Calculated properties

Within PBE, Na3LiCl3I (R3m, #160) (+2% (0001) biaxial strain) is found to have a computed bandgap of 3.01 eV. Within PBE0@PBE, Pb2InNbO6 (P4/mmm) is found to have a computed bandgap of 3.43 eV. TaNb4N5 (C2/m, #12) (P = 15 GPa) was studied in PBEsol, where its computed bandgap equals 0.00 eV. Within HSE06@PBE, Sn3SiO8 (Cmmm) (+1% uniaxial strain along [001]) is found to have a computed bandgap of 2.66 eV. Within HSE06, GeSi3O8 (Cmmm, #65) (+1.6% (001) biaxial strain) is found to have a computed bandgap of 5.79 eV. MgZnSe2 (P3m1) was studied in LDA (VWN), where its computed bandgap equals 1.31 eV. Within LDA, Ta3NbO10 (Pm, #6) is found to have a computed bandgap of 1.97 eV. GaZn2 (I4/mmm, #139) (at the lattice parameters of GaAl2) was studied in LAK, where its computed bandgap equals 0.00 eV. Within WC, B1 potassium bromide is found to have a computed bandgap of 4.33 eV. When it is measured, the band gap is 7.4 eV. Within LAK, HfV2Nb2N5 (R3m, #160) is found to have a computed bandgap of 0.00 eV. In2GaAlO6 (P-6m2) (-2% biaxial strain in the (11-20) plane) was studied in WC, where its computed bandgap equals 1.89 eV. Within AM05, Hf2ZrSiO8 (Pmm2, #25) is found to have a computed bandgap of 1.70 eV.